In the lab, SbBr3 (P212121) at ambient pressure shows a volume of 34.39 Å³/atom (diffraction). SevenNet-l3i5+D3(BJ) (machine-learned potential) gives antimony tribromide (P-1, triclinic) (at 4 GPa) a volume of 28 Å³ per atom.

PBEsol predicts that the cesium silver carbide CsAgC2 (P4/mmm, tetragonal) has a lowest optical phonon at the zone centre (negative if imaginary) of 29.78 cm⁻¹, a mean electronic relative permittivity of 3.318, a long-wavelength refractive index (mean over directions) of 1.821 and a birefringence (extraordinary less ordinary index) of 0.452.